{"compound": "Sr2PdCu", "space_group": "R3m", "method": "SCAN+rVV10", "density of states within about 0.2 eV of the Fermi level [states/eV per atom]": 0.644, "mean Fermi velocity [10⁵ m/s]": 4.872}
{"compound": "AgIrLa2", "space_group": "R3m", "method": "PET-OMat-S (machine-learned potential)", "elastic constant C44 [GPa]": 23.55, "Poisson's ratio (Hill average)": 0.316, "longitudinal speed of sound in a polycrystal [km/s]": 2.985, "transverse speed of sound in a polycrystal [km/s]": 1.549, "elastic Debye temperature [K]": 166.9}
{"compound": "MoVC2", "space_group": "P63/mmc", "method": "DFT-LDA", "volume [Å³ per atom]": 9.5}
{"compound": "VMnInCl6", "space_group": "P312", "method": "r²SCAN", "magnetic moment [μB per atom]": 0.78}
{"compound": "CdZn4S3Se2", "space_group": "R3m", "method": "MACE-MPA-0 (machine-learned potential)", "remark": "without LO-TO splitting", "highest zone-center phonon [cm⁻¹]": 309}
{"compound": "PdV2SrS8", "space_group": "P-3", "method": "r²SCAN+D3(BJ)", "volume [Å³ per atom]": 21.2}
{"compound": "Cr8Mo", "space_group": "I4/mmm", "method": "GGA-PBEsol", "lowest optical phonon at the zone centre (negative if imaginary) [cm⁻¹]": 164.1}
{"compound": "AlGa2P2As", "space_group": "I-4m2", "method": "WC", "calculated band gap [eV]": 1.34}
{"compound": "Pd2ReTi3", "space_group": "P4/mmm", "method": "HSE", "lowest optical phonon at the zone centre (negative if imaginary) [cm⁻¹]": 58.03}
{"compound": "TiSiC2", "space_group": "Cm", "method": "HSE", "calculated band gap [eV]": 1.85}
{"compound": "Al3NPAs", "space_group": "Imm2", "system": "ε_[010] = +0.5%, uniaxial", "method": "r²SCAN0", "calculated smallest direct gap [eV]": 2.158}
{"compound": "Al2GaP3", "space_group": "Imm2", "system": "(001)-plane biaxial strain: +3%, cell clamped out of plane", "method": "GFN1-xTB (tight binding)", "energy relative to the unstrained cell [meV/atom]": 17.75, "mean in-plane stress, positive in tension [GPa]": 4.080}
{"compound": "PdSbAs", "space_group": "Pmn2_1", "system": "under biaxial strain of -0.8% in the (001) plane", "method": "GGA-PBEsol", "lowest optical phonon at the zone centre (negative if imaginary) [cm⁻¹]": 78.65}
{"compound": "Zn2C", "space_group": "P63/mmc", "method": "HSE", "formation energy [eV per atom]": 1.01}
{"compound": "MgB2GeN4", "space_group": "I-42m", "system": "ε_[100] = +1.2%, uniaxial", "method": "r²SCAN", "static dielectric constant": 11.7}
{"compound": "SrCo2In2", "space_group": "I4/mmm", "method": "PET-OMat-S (machine-learned potential)", "volume [Å³ per atom]": 21.0}
{"compound": "InAlS3", "space_group": "C2/m", "method": "BEEF-vdW", "formation energy [eV per atom]": -0.81}
{"compound": "Ca2RbCl5", "space_group": "Immm", "system": "+1.2% shear, axes [010] and [100]", "method": "DFT-LDA", "energy relative to the unstrained cell [meV/atom]": 0.104, "shear stress [GPa]": 0.112}
{"compound": "W2HfC2", "space_group": "Immm", "method": "GGA-PBEsol", "density of states within about 0.2 eV of the Fermi level [states/eV per atom]": 0.504, "shear modulus (Hill average) [GPa]": 129.1, "Young's modulus (Hill average) [GPa]": 327.1, "Poisson's ratio (Hill average)": 0.267, "longitudinal speed of sound in a polycrystal [km/s]": 5.195, "transverse speed of sound in a polycrystal [km/s]": 2.928}
{"compound": "Pb2MgI6", "space_group": "C2/m", "method": "optB88-vdW", "volume [Å³ per atom]": 41.3}
{"compound": "Nb3VSn2", "space_group": "Amm2", "method": "GGA-PBEsol", "volume [Å³ per atom]": 17.9}
{"compound": "YAuO2", "space_group": "P6_3/mmc", "method": "GGA-PBEsol", "density of states within about 0.2 eV of the Fermi level [states/eV per atom]": 0.131}
{"compound": "AgSbF6", "space_group": "R-3", "measured": "AgSbF6 (Ia-3): volume = 14.70 Å³/atom (diffraction)", "method": "HSE", "volume [Å³ per atom]": 19.6}
{"compound": "BiY2O2", "space_group": "I4/mmm", "system": "(100)-plane biaxial strain: +2.4%, cell clamped out of plane", "method": "HSE", "density of states within about 0.2 eV of the Fermi level [states/eV per atom]": 0.101, "mean in-plane stress, positive in tension [GPa]": 3.522}